Within LDA, cobalt digermanide (Cmce) ((100) biaxial strain, ε = +1.5%) is found to have a mean atomic volume of 14 Å³ per atom.

Within LDA, Zn₃MgS₄ (P3m1) is found to have a frequency of the lowest Γ-point optical mode (negative values denote imaginary frequencies) of 51.26 cm⁻¹.

Within r²SCAN, rock-salt TlBr (Fm-3m) is found to have an a of 6.684 Å, a density ρ of 6.325 g/cm³ and an avg. NN distance rNN of 3.342 Å. Experiment gives TlBr (Fm-3m) a = 6.56 Å (film). Experiment gives TlBr (Pm-3m) a density of 7.5 g/cm³ (298 K).

ScGe₂SbSe₂S₃ (Cm) was studied in r²SCAN+rVV10, where its mean atomic volume equals 24 Å³ per atom.